Computed values

tantalum tungsten nitride (TaWN2) (space group No. 156) by PET-OMAD-S (machine-learned potential) → atomic volume 12 Å^3/atom
α-Zr (space group P63/mmc), +1% uniaxial strain along [11-20] by r2SCAN meta-GGA → atomic volume 24 Å^3/atom; vs experiment: unstrained Zr (P63/mmc): volume = 23.28 Å³/atom (diffraction)
ordered Pt2Ge0.5Si0.5 (space group No. 12), 3 GPa by PET-OMat-S (machine-learned potential) → atomic volume 16 Å^3/atom
Co3Ni3Cd2C2 (space group P4mm) by DFT (PBE) → atomic volume 11 Å^3/atom
mercury thallium aluminum telluride (HgTlAlTe4) (space group No. 82) by DFT (PBEsol) → atomic volume 33 Å^3/atom
B1 indium(III) arsenide by DFT-LDA → atomic volume 22 Å^3/atom; vs experiment: InAs (F-43m): volume = 27.79 Å³/atom (diffraction)
Ti4C3N (space group No. 166), +0.75% equibiaxial strain in (0001) by AM05 → atomic volume 10 Å^3/atom
TiMoCN (space group No. 160) by r2SCAN meta-GGA → atomic volume 10 Å^3/atom
HfZr3O8 (space group C2/m), -4.5% uniaxial strain along [010] by CHGNet 0.3.0 (machine-learned potential) → atomic volume 13 Å^3/atom
B2AsSb (space group No. 160) by r2SCAN meta-GGA → atomic volume 16 Å^3/atom
Ni3Al5 (space group P4/mmm), +1% biaxial strain in the (001) plane by PET-MAD-S 1.6 (machine-learned potential) → atomic volume 13 Å^3/atom
magnesium silver nitride (MgAgN) (space group No. 62), uniaxially strained by +1.6% along [100] by DFT (PBEsol) → atomic volume 13 Å^3/atom
Rh5B4 (space group P63/mmc), at 5 GPa by r2SCAN meta-GGA → atomic volume 11 Å^3/atom; vs experiment: Rh5B4 (P63/mmc) at ambient pressure: volume = 10.72 Å³/atom (diffraction)
EuIr9P5 (space group P63/mmc) by PBE+U → atomic volume 17 Å^3/atom
PZT 50/50 (space group No. 8) by DFT (PBE) → atomic volume 14 Å^3/atom
boron nitride (space group No. 42) by rev-vdW-DF2 → atomic volume 9 Å^3/atom; vs experiment: BN (F-43m): volume = 5.91 Å³/atom (diffraction)